First-principles data

1. La3AuSb2Te3 (space group Pmmn): DFT-HSE06 calculated E_gap 0.00 eV
2. GaZnFe6 (space group P-6m2): DFT-r2SCAN magnetization M 1.88 μ_B/atom
3. AlKSi3O8 (space group Pna21): r²SCAN0 magnetization M 0.00 μ_B/atom
4. TlC19F5 (space group P3): r²SCAN+rVV10 magnetization M 0.00 μ_B/atom
5. Ga6Mn6Hf (space group Amm2): DFT-r2SCAN calculated E_gap 0.00 eV
6. CsAgC4Cl2 (space group Pm): r²SCAN+rVV10 magnetization M 0.00 μ_B/atom
7. Fe2O3 (space group P-1): the learned potential PET-OMATPES, at its own relaxed structure and not DFT's mean atomic volume of the MLFF-optimized structure 10.91 Å3/atom, MLIP formation energy (MLIP-relaxed structures) -1.487 eV atom⁻¹, ΔE_MLIP vs. competing phases (all phases MLIP-relaxed) 29 meV/atom; vs experimental value: Fe2O3 (R-3c): volume 10.04 Å³/atom (diffraction); Fe2O3 (hematite, R-3c): formation enthalpy -196.5 kcal/mol (298 K)
8. γ-palladium(II) chloride: r²SCAN+rVV10 density 4.53 g/cm³, energy above the lowest-energy combination of other phases -125 meV/atom, atomisation energy per atom 3.05 eV atom⁻¹; vs experimental value: PdCl2 (orthorhombic, Pnnm): density 4 g/cm³ (291 K); PdCl2 (phase not stated): cohesive energy 2.83 eV per atom (heats of formation)
9. MoCrNa2S4 (space group R-3m): DFT-r2SCAN density 3.65 g/cm³, energy above the lowest-energy combination of other phases 40 meV/atom, atomisation energy per atom 4.01 eV atom⁻¹
10. Be6CN3 (space group R-3m): DFT-r2SCAN formation energy -0.78 eV atom⁻¹
11. VI2 (space group P2/m): DFT-HSE06 calculated direct gap E_g^dir 3.22 eV
12. MgBa2F6 (space group Fm-3m): r²SCAN0 formation energy -4.11 eV atom⁻¹
13. (NS2Cl2)2(S2O3) (space group P1): r²SCAN+D3 density 2.19 g/cm³
14. FeRbSiO4 (space group P63): r²SCAN+U mean atomic volume 16.1 Å3/atom
15. monoclinic germanium phosphide: DFT-r2SCAN rigidity modulus 20 GPa, tensile modulus 47 GPa
16. potassium trisulfide (space group Cmc21): r²SCAN+rVV10 formation energy -0.97 eV atom⁻¹; vs experimental value: formation enthalpy -474 kJ/mol (orthorhombic)